DFT results

Ba2MnO3 [C2221] was studied in r2SCANh, where its enthalpy of formation equals -2.6 eV per atom.
Within r2SCAN, MnFe₂N₃ [I-4m2, #119] is found to have an enthalpy of formation of -0.3 eV per atom.
YMnSi [Pnma, #62] was studied in r2SCAN, where its enthalpy of formation equals -0.7 eV per atom.
Within r2SCAN+rVV10, KMo₂N₂F₅ [I4/mmm, #139] is found to have a V/N of 13 A^3/atom.
Ba₃W₂O₉ [P-3m1, #164] was studied in r2SCAN, where its theoretical density equals 7.29 g/cm^3, its E_hull (compound itself excluded from the hull) equals 51 meV/atom and its crystal binding energy relative to isolated atoms equals 6.27 eV per atom.
Within r2SCAN, CrAlSi₂ [P4₂/mnm, #136] is found to have a B_0 of 130 GPa.
Ni₂GaSi [Fm-3m, #225] (non-spin-polarized) was studied in r2SCAN, where its enthalpy of formation equals -0.3 eV per atom.
SrAgP [P6₃/mmc, #194] was studied in r2SCAN, where its V/N equals 23 A^3/atom. As measured, it has a volume of 23.09 Å³/atom (diffraction).